DFT results

| Formula | Symmetry | Case | Method | Remark | Result | measured |
|---|---|---|---|---|---|---|
| In2Ga | Fmmm | Fmmm order | PBE | - | electronic DOS in a window of about ±0.4 eV centered on the Fermi energy 0.427 states/eV per atom | - |
| Ba₂Sr₂Mn₃F₁₄ | P6̄2m | - | PBE+U | - | V/N 15.5 Å3/atom | - |
| In₃GaTe₄ | - | isolated sheet, biaxial strain ε_∥ = +1.5% | PBE+D3(BJ) | - | CBM depth below vacuum 4.31 eV | - |
| VSi₅C₆ | P4̄m2 | - | PBEsol | - | V/N 10.6 Å3/atom | - |
| LiSbSe₂ | Pmmn | - | PBE | - | V/N 23.7 Å3/atom | - |
| InAl₃N₄ | P3m1 | (0001) biaxial strain, ε = -1.5% | MACE-MPA-0 (machine-learned potential) | - | E(ε) − E(0) 6.365 meV per atom; average in-plane stress (tensile positive) -5.811 GPa | - |
| YScGaN₃ | Imm2 | - | MACE-MPA-0 (machine-learned potential) | without LO-TO splitting | highest optical phonon frequency at Γ 546 cm-1 | - |
| Sn₂SiGeO₈ | Immm | (001) biaxial strain, ε = -0.75% | PBE | - | effective mass of electrons 0.24 m0 | - |
| KCo₂SbAs | I4mm | uniaxial strain ε = -2.25% along [001] | PET-OMat-S (machine-learned potential) | - | V/N 21.3 Å3/atom | - |
| Ca₂ZnN₂ | I4/mmm | - | PBE+D3(BJ) | - | V/N 15.8 Å3/atom | volume 16.26 Å³/atom (diffraction) |
| WC-type NbN | P-6m2 | - | PBEsol | - | frequency of the lowest Γ-point optical mode (negative values denote imaginary frequencies) 526.3 cm-1 | - |
| Na₂Li₂TeSe₃ | P3m1 | - | PBE | - | density 3.622 g/cm3; average distance from each atom to its closest neighbor 2.745 Å; length of lattice vector a 4.552 Å; unit cell dimension c 10.85 Å; mean radius of the first coordination shell around the tellurium site 2.646 Å | - |
| Sb2RuFeO6 | C2/m | - | PBEsol | - | total magnetic moment per atom 0.42 μ_B/atom | - |
| PbSc2Te4 | - | sheet | r2SCAN | - | computed band gap 1.04 eV | - |
| Sn2AsBr | Pmn21 | +2% biaxial strain in the (010) plane | HSE06 | - | computed direct band gap 1.147 eV | - |
| Ca₃Cu₂O₄Cl₂ | I4/mmm | uniaxial strain ε = +2.4% along [001] | r2SCAN | - | V/N 14.7 Å3/atom | - |